Simulation summary

formula	space group	case	functional	remark	average volume per atom [A^3/atom]	experimental value
YZn3PAs2	P-6m2, #187	+2.25% biaxial strain in the (11-20) plane	DFT (LDA)	-	25	-
CaZn3O4	Fmm2	I-42m order	DFT (r2SCAN)	-	13	-
BaSrTi2O6	Amm2	at 6 GPa	DFT (PBEsol)	-	12	-
ordered In0.6Ga0.4P	R3m, #160	-4.5% biaxial strain in the (0001) plane	GFN1-xTB (tight binding)	-	23	-
ordered Cd0.5Hg0.5S	P-6m2, #187	-	DFT (LDA)	-	26	-
W2MoCrN4	P-3m1, #164	-3% uniaxial strain along [0001]	DFT (PBEsol)	doubtful	9	-
Zn3SeTe2	P3m1, #156	-1% biaxial strain in the (0001) plane	Stillinger-Weber (force field)	-	26	-
B2AsSb	R3m	-	DFT (PBE)	-	17	-
YSc3InN5	R3m, #160	+1.2% biaxial strain in the (0001) plane	SevenNet-0 (machine-learned potential)	-	13	-
Y3LiAg2Mg3	Amm2	-	PET-OMAD-S (machine-learned potential)	-	23	-
ordered W0.5Mo0.5SSe	Cm, #8	-0.5% biaxial strain in the (100) plane	DFT (LDA)	-	18	-
zinc selenide	P63/mmc, #194	-	DFT (LDA)	-	18	ZnSe (F-43m): volume = 22.55 Å³/atom (diffraction)
Ag2InSn	P-6m2, #187	-1.5% uniaxial strain along [0001]	PET-MAD-S 1.6 (machine-learned potential)	-	21	-
HfV3O8	Pmmm	+3% biaxial strain in the (001) plane	MACE-MPA-0 (machine-learned potential)	-	12	-
ordered Sc0.75Ga0.25N	P4/mmm, #123	-	DFT (r2SCAN)	-	11	-
SbTe	Fm-3m, #225	-	SevenNet-l3i5 (machine-learned potential)	-	32	-